First-principles data

According to r²SCAN, tetragonal perovskite BaTiO$_3$ (+1% uniaxial strain parallel to [100]) has a lowest optical phonon at the zone centre (negative if imaginary) of -188.2 cm⁻¹.

At the PBE0 level, Sc$_3$InGaN$_5$ [I4mm] (+1% uniaxial strain parallel to [001]) shows a calculated band gap of 2.2 eV.

According to PBE, Ru$_6$CoNiSi$_4$ [Pm] has an energy of formation of -0.4 eV/atom.

At the r²SCAN level, calcite-type FeCO$_3$ (+3% [1$\bar{1}$00] uniaxial strain, lateral dimensions fixed) shows a mean distance to the nearest neighbour of 1.462 Å, a shortest distance from O to its first shell of neighbours of 1.294 Å and a longest distance from O to its first shell of neighbours of 1.294 Å.

According to r²SCAN, ordered Ta$_{0.25}$Nb$_{0.75}$Se$_2$ [P2/m] has a mean distance from the Se site to its 3 nearest neighbours of 2.581 Å.

According to PBEsol, ordered PbS$_{0.5}$Se$_{0.5}$ [R$\bar{3}$m] has an elastic constant C33 of 81.14 GPa, an elastic constant C44 of 49.33 GPa, a Poisson's ratio (Hill average) of 0.266, a longitudinal speed of sound in a polycrystal of 3.494 km/s, a transverse speed of sound in a polycrystal of 1.974 km/s and an elastic Debye temperature of 217.8 K.

According to PBEsol, CsGeBrI$_2$ [P4/mmm] has a shear modulus (Hill average) of 13.41 GPa, a Young's modulus (Hill average) of 33.75 GPa, an elastic constant C11 of 52.87 GPa, an elastic constant C12 of 5.57 GPa and an elastic constant C13 of 9.85 GPa.

According to PBE+D3(BJ), HfSn$_3$Se$_8$ [P$\bar{3}$m1] has a volume of 25 Å³/atom.

According to WC, NbP [Fm$\bar{3}$m] (remark: doubtful) has a density of states within about 0.2 eV of the Fermi level of 0.726 states/eV per atom and a mean Fermi velocity of 6.815 10⁵ m/s.

At the PET-OMAD-S (machine-learned potential) level, MgSnN$_2$ [R3m] shows an elastic constant C44 of 45.48 GPa.

According to PBE, Li$_5$SbO$_5$ [C2/m] has a calculated band gap of 3.0 eV.

According to PBEsol, bcc In has a density of states within about 0.2 eV of the Fermi level of 0.454 states/eV per atom, a mean Fermi velocity of 15.36 10⁵ m/s, an elastic constant C11 of 42.19 GPa, an elastic constant C12 of 45.03 GPa and an elastic constant C44 of 12.06 GPa.

At the r²SCAN level, Tl2CdGeTe4 [I-42m] shows a calculated smallest direct gap of 0.711 eV.

According to PBE, HfZrTi$_2$Si$_8$ [Cm] ((001) plane strained biaxially by +2.4%, remaining dimensions unchanged) has a density of states within about 0.4 eV of the Fermi level of 0.311 states/eV per atom and a mean in-plane stress, positive in tension of 7.630 GPa.

At the MACE-MPA-0 (machine-learned potential) level, cubic SrTiO3 [Pm-3m] (+2.25% uniaxial strain along [111]) shows a volume of 12 Å³/atom. In the lab, unstrained SrTiO3 (Pm-3m) shows a volume of 11.91 Å³/atom (diffraction).

At the PBEsol level, CoAgAl$_2$ [P4/mmm] (remark: without LO-TO splitting) shows a top optical phonon of 352 cm-1.